DFT results

When the (010) face of WTaO4 (space group Cmmm, #65) (slab thickness = 7.1 Å) is calculated with GGA-PBE, the surface energy is 1.14 J/m².
When the As_S defect (next to 3 Ta) in MoTaS4 (space group P-6m2, #187) (doped with 2.78% arsenic) is calculated with GGA-PBE, the density of states within about 0.4 eV of the Fermi level is 0.320 states/eV per atom.
When the (110) face of cubic zinc telluride (slab thickness = 10.9 Å) is calculated with r2SCAN+D4, the calculated smallest direct gap is 2.237 eV. Measurements on bulk ZnTe (zinc blende, F-43m) find a band gap of 2.25 eV.
We ran r²SCAN on the Pb_Sb defect in La2Sb (space group I4/mmm, #139) (on 1 of 10 sublattice sites) and found that its density of states within about 0.4 eV of the Fermi level is 1.087 states/eV per atom.
When MoW2NbS8 (space group Pmm2, #25) is calculated with r2SCAN+D3(BJ), the lattice constant a is 3.213 Å, the lattice constant b is 12.23 Å and the lattice constant c is 5.570 Å.
When the (010) surface of GaNbO4 (space group Cmmm) (13.4 Å film) is calculated with GGA-PBE, the ionization energy is 7.18 eV.
We ran revTPSS on the N_B^{0} defect in BC2N (space group Pmm2, #25) (32-atom simulation cell, with respect to the elemental phases) (remark: doubtful: it includes the strain energy of another functional's geometry) and found that its formation energy is 6.41 eV.
When the (110) surface of PbSn4Se5 (space group I4/mmm) (12.0 Å film) is calculated with GGA-PBE (remark: doubtful: it includes the strain energy of another functional's geometry), the surface energy is 0.07 J/m².
When the (001) face of rock-salt yttrium(III) nitride (space group Fm-3m, #225) (slab thickness = 9.8 Å) is calculated with GGA-PBE, the ionization energy is 3.17 eV.
When FeLiP (space group P4/nmm, #129) is calculated with GGA-PBEsol, the lattice constant a is 3.660 Å, the lattice constant c is 5.867 Å, the density is 3.962 g/cm³, the mean distance to the nearest neighbour is 2.338 Å and the shortest distance between two atoms is 2.200 Å. In experiments on it, a = 3.692, c = 6.031 Å (powder X-ray diffraction).
We ran r²SCAN on the N_O defect (next to 3 Ca and 3 Sr) in CaSr2O3 (space group P-3m1, #164) (-2.4% (0001) biaxial strain ({111} of the parent cubic lattice), 1 out of 12 replaced) (remark: doubtful) and found that its net spin moment of the cell is 1 μB.
We ran PBE+D3 on the (10-11) surface of SnSe2 (space group P6222) (10.1 Å film) (remark: doubtful: the cells may differ in a second way, such as a distortion that only some of them made, so their differences needn't come from the stated change) and found that its electron affinity is 5.38 eV. In experiments on SnSe2 (P-3m1), the electron affinity is 5.18 eV (n-type).
We ran WC on In2HgTe4 (space group I-42m, #121) and found that its formation energy is -0.27 eV per atom.
We ran GGA-PBE on the (11-20) surface of YScO3 (space group P3m1) (5.3 Å film) and found that its electron affinity is 1.59 eV.
We ran HSE06@PBE on the (100) face of PbFCl-type zirconium oxide sulfide (slab thickness = 5.4 Å) and found that its calculated band gap is 2.72 eV.
We ran GGA-PBEsol on the (10-10) face of InTi2N3 (space group P-3m1, #164) (slab thickness = 8.0 Å) and found that its work function is 3.75 eV.
When MgTa2O6 (space group P42/mnm) is calculated with HSE06@PBE, the calculated smallest direct gap is 4.815 eV. In experiments on MgTa2O6 (P42/mnm), the band gap is 4.28 eV (absorption edge in optical transmission).
When Sc2Ge2Te5 (space group P-3m1, #164) is calculated with rVV10, the lattice constant a is 4.234 Å and the lattice constant c is 17.25 Å.
We ran GGA-PBEsol on the (10-10) surface of WTiC2 (space group R-3m) (5.3 Å film) (remark: doubtful: it includes the strain energy of another functional's geometry) and found that its surface energy is 3.62 J/m².
When the (10-10) surface of wurtzite InAs (space group P63mc) (14.9 Å film) is calculated with GGA-PBEsol, the ionization energy is 4.86 eV. In the lab, InAs (F-43m) shows an ionisation energy of 5.3 eV (photoemission threshold).
When a neutral O interstitial in In5P2As3 (space group Imm2) (30-atom cell, from the pure elements) is calculated with r2SCAN+rVV10 (remark: doubtful: it includes the strain energy of another functional's geometry), the formation energy is -1.62 eV.
We ran r2SCAN+rVV10 on the (100) face of AlIn2Cu3O6 (space group C2/m, #12) (slab thickness = 5.1 Å) and found that its electron affinity is 4.29 eV.
We ran optB88-vdW on the (100) face of Co3PtPd2O6 (space group C2/m, #12) (slab thickness = 19.0 Å) and found that its density of states within about 0.2 eV of the Fermi level is 0.324 states/eV per atom.
We ran GGA-PBEsol on the Te_Cd^{0} defect (next to 3 S and 1 Te) in ZnCd2STe2 (space group P3m1, #156) (24-atom supercell) and found that its mean outward shift of the defect site's first shell of neighbours is 0.130 Å and its largest shift of a host atom is 0.180 Å.
We ran PET-MAD-S 1.6 (machine-learned potential) on the (001) face of α-cristobalite germanium(IV) oxide (space group P4_12_12, #92) (slab thickness = 5.5 Å) and found that its surface energy is 1.69 J/m².
We ran GGA-PBEsol on a neutral Ga interstitial in GaBAsSb (space group R3m) (28-atom cell, from the pure elements) (remark: doubtful: it includes the strain energy of another functional's geometry) and found that its formation energy is 3.64 eV.
When the (111) face of palladium (space group Fm-3m, #225) (slab thickness = 4.6 Å) is calculated with r²SCAN, the calculated band gap is 0.00 eV. When bulk Pd (Fm-3m) is measured, the band gap is 0 eV (a metal, no gap).
We ran SCAN on Al5PtNi2CoRu (space group Amm2, #38) and found that its magnetic moment is 0.17 μB per atom.
When the (0001) surface of Pt2Ga3 (space group P-3m1) (5.2 Å film) is calculated with GGA-PBEsol, the mean distance to the nearest neighbour is 2.577 Å, the distance between the film's outermost nuclei is 3.434 Å and the shortest distance between two atoms is 2.558 Å.
We ran GGA-PBEsol on In4GaAs5 (space group Imm2) and found that its volume is 27.1 Å³ per atom.
When NiZnS4 (space group P21/c) is calculated with MACE-MPA-0 (machine-learned potential) (remark: without LO-TO splitting), the highest zone-center phonon is 451 cm⁻¹.
When the (010) surface of PtNiSi2 (space group Pmc21) (11.7 Å film) is calculated with GGA-PBE, the work function is 4.70 eV.